Within DFT (PBEsol), TiSiO4 (P2, no. 3) (remark: without LO-TO splitting) is found to have a maximum zone-center phonon frequency (no LO-TO splitting) of 1119 cm-1. Within PBE+D4, Zn2SeTe (R3m) (remark: without LO-TO splitting) is found to have a maximum zone-center phonon frequency (no LO-TO splitting) of 213 cm-1. Ga2PN (P-4m2, no. 115) (pressurized to 2 GPa) was studied in MACE-MPA-0 (machine-learned potential) (remark: without LO-TO splitting), where its maximum zone-center phonon frequency (no LO-TO splitting) equals 358 cm-1. In experiments on Si0.5Ge0.5 (diamond-type random alloy, Fd-3m), the highest zone-centre phonon is 490 cm⁻¹ (film, 300 K, Raman scattering). ordered Si0.5Ge0.5 (P-6m2, no. 187) ((10-10) biaxial strain, ε∥ = -1.5%, ε⊥ = 0) was studied in r2SCAN meta-GGA (remark: without LO-TO splitting), where its maximum zone-center phonon frequency (no LO-TO splitting) equals 491 cm-1.